First-principles data

Task: estimate the DFT-HSE06 result for silver aluminum telluride (AgAlTe2) in Pmn21.
Answer: a-axis length 4.428 angstrom, unit cell dimension b 8.944 angstrom, length of lattice vector c 6.295 angstrom, D_calc 5.197 g/cm^3, nearest-neighbor distance averaged over all atoms 2.611 angstrom and closest atom–atom distance 2.511 angstrom

Task: estimate the DFT-r2SCAN result for Hf3Si2 in P4/mbm.
Answer: a-axis length 6.991 angstrom, length of lattice vector c 3.659 angstrom, D_calc 10.99 g/cm^3, nearest-neighbor distance averaged over all atoms 2.619 angstrom and mean interatomic distance between hafnium and its 4 nearest neighbouring atoms 2.758 angstrom
In experiments on it, a = 6.982 Å (powder, Debye-Scherrer X-ray diffraction) and the density is 10.92 g/cm³ (U3Si2 type).

Task: estimate the DFT-PBEsol result for Ag2Al in P2/m (remark: doubtful: the k-mesh, or the interpolation on it, may be too coarse).
Answer: a-axis length 4.173 angstrom, unit cell dimension b 3.714 angstrom and length of lattice vector c 6.566 angstrom

Q: What does DFT-r2SCAN give for Pb2Cd2S3Te in Cm?
A: The a-axis length is 13.61 angstrom, the unit cell dimension b is 4.110 angstrom, the length of lattice vector c is 7.433 angstrom, the D_calc is 6.974 g/cm^3, the nearest-neighbor distance averaged over all atoms is 2.773 angstrom and the angle β between the conventional lattice vectors a and c is 98.69 °.

Task: estimate the DFT-r2SCAN result for Sc3In2Al in P4/mmm.
Answer: a-axis length 3.160 angstrom and length of lattice vector c 12.78 angstrom

Task: estimate the DFT-HSE06 result for an arsenic-for-oxygen substitution (site 4 of 4) in La3InO6 in Cmc21 (sublattice concentration 1/24).
Answer: a-axis length 9.558 angstrom, unit cell dimension b 12.06 angstrom, length of lattice vector c 5.894 angstrom, average distance from the dopant site to its nearest neighbor 2.589 angstrom and lattice volume change on a per-atom basis 3.767 %

Task: estimate the DFT-r2SCAN result for Al substituting for Ti in BaSrTiSe4 in P21/m (1 in 4).
Answer: a-axis length 7.200 angstrom, unit cell dimension b 6.813 angstrom, length of lattice vector c 9.042 angstrom, average distance from the impurity site to the 4 nearest atoms 2.377 angstrom and lattice volume change on a per-atom basis -1.804 %

Task: estimate the DFT-r2SCAN result for Nb3Co in Pm-3n.
Answer: a-axis length 5.056 angstrom

Q: What does DFT-r2SCAN give for In3Ga2PSb4 in Imm2?
A: The a-axis length is 4.410 angstrom, the unit cell dimension b is 4.423 angstrom, the length of lattice vector c is 31.40 angstrom, the D_calc is 5.434 g/cm^3, the nearest-neighbor distance averaged over all atoms is 2.683 angstrom and the closest atom–atom distance is 2.514 angstrom.

Task: estimate the DFT-r2SCAN result for Ta5Pt in Cmmm.
Answer: a-axis length 3.348 angstrom, unit cell dimension b 13.55 angstrom, length of lattice vector c 4.605 angstrom, D_calc 17.48 g/cm^3, nearest-neighbor distance averaged over all atoms 2.798 angstrom and closest atom–atom distance 2.792 angstrom

Q: What does DFT-r2SCAN give for an aluminum-for-cadmium substitution in CdZn2Se3 in I-4m2 (sublattice concentration 1/5)?
A: The a-axis length is 4.109 angstrom, the length of lattice vector c is 17.51 angstrom, the average distance from the impurity site to the 4 nearest atoms is 2.435 angstrom and the lattice volume change on a per-atom basis is 0.005 %.

Q: What does r²SCAN+D3(BJ) give for Bi substituting for Se (site 3 of 4) in InGa7Se4S4 in Pm (1 in 8)?
A: The a-axis length is 6.487 angstrom, the unit cell dimension b is 3.698 angstrom, the length of lattice vector c is 16.08 angstrom, the average distance from the impurity site to the 3 nearest atoms is 2.703 angstrom and the lattice volume change on a per-atom basis is 1.813 %.

Q: What does DFT-r2SCAN give for Pt6Pd2B in Fm-3m?
A: The a-axis length is 8.066 angstrom.

Task: estimate the DFT-r2SCAN result for a zinc-for-tantalum substitution in wolframite-type gallium tantalate (sublattice concentration 1/4).
Answer: a-axis length 4.536 angstrom, unit cell dimension b 5.620 angstrom, length of lattice vector c 5.011 angstrom, average distance from the impurity site to the 6 nearest atoms 2.043 angstrom and lattice volume change on a per-atom basis 0.401 %

Q: What does DFT-PBEsol give for a sulfur-for-phosphorus substitution in Ba2P in Cmce (sublattice concentration 1/8)?
A: The a-axis length is 4.541 angstrom, the unit cell dimension b is 7.796 angstrom, the length of lattice vector c is 15.93 angstrom, the average distance from the impurity site to the 6 nearest atoms is 3.147 angstrom and the lattice volume change on a per-atom basis is -1.951 %.

Q: What does DFT-HSE06 give for MgZnSe2 in I-42d?
A: The a-axis length is 5.832 angstrom, the length of lattice vector c is 11.60 angstrom, the D_calc is 4.167 g/cm^3, the nearest-neighbor distance averaged over all atoms is 2.499 angstrom and the closest atom–atom distance is 2.476 angstrom.

Q: What does DFT-r2SCAN give for PtPdSn4 in P4/mmm?
A: The a-axis length is 4.583 angstrom and the length of lattice vector c is 6.487 angstrom.

Q: What does DFT-r2SCAN give for an antimony-for-tellurium substitution (site 1 of 4) in MgCd4SeTe4 in Cm (sublattice concentration 1/12)?
A: The a-axis length is 15.21 angstrom, the unit cell dimension b is 4.531 angstrom, the length of lattice vector c is 11.17 angstrom, the average distance from the impurity site to the 4 nearest atoms is 2.774 angstrom and the lattice volume change on a per-atom basis is -0.130 %.

Q: What does DFT-PBEsol give for a nickel-for-cobalt substitution (site 2 of 3) in Ti3IrCo2 in P-3m1 (sublattice concentration 1/12)?
A: The a-axis length is 4.238 angstrom, the length of lattice vector c is 10.41 angstrom, the average distance from the impurity site to the 14 nearest atoms is 2.806 angstrom and the lattice volume change on a per-atom basis is 0.112 %.

Task: estimate the DFT-r2SCAN result for NaAuSe2 in P21/c.
Answer: a-axis length 7.007 angstrom, unit cell dimension b 8.466 angstrom and length of lattice vector c 6.780 angstrom
Measurements on NaAuSe2 (P21/c) find a = 6.991, c = 6.724 Å (single crystal, 296 K, single-crystal X-ray diffraction, on the paper's own axes).

Task: estimate the DFT-HSE06 result for a magnesium-for-sodium substitution (site 3 of 3) in Na3InCl6 in R3 (sublattice concentration 1/9).
Answer: a-axis length 6.921 angstrom, length of lattice vector c 18.54 angstrom, average distance from the impurity site to the 6 nearest atoms 2.566 angstrom and lattice volume change on a per-atom basis 0.760 %

Task: estimate the DFT-PBEsol result for Pd substituting for Fe in FeIr3 in P4/mmm (1 in 8).
Answer: a-axis length 3.773 angstrom, length of lattice vector c 3.776 angstrom, average distance from the impurity site to the 12 nearest atoms 2.710 angstrom and lattice volume change on a per-atom basis 0.560 %

Q: What does DFT-r2SCAN give for Cs2K2HgSb2 in R-3m?
A: The a-axis length is 6.174 angstrom and the length of lattice vector c is 32.13 angstrom.

Task: estimate the DFT-r2SCAN result for ZrTiSi in I4/mmm.
Answer: a-axis length 3.778 angstrom, length of lattice vector c 14.76 angstrom, D_calc 5.271 g/cm^3, nearest-neighbor distance averaged over all atoms 2.710 angstrom and closest atom–atom distance 2.672 angstrom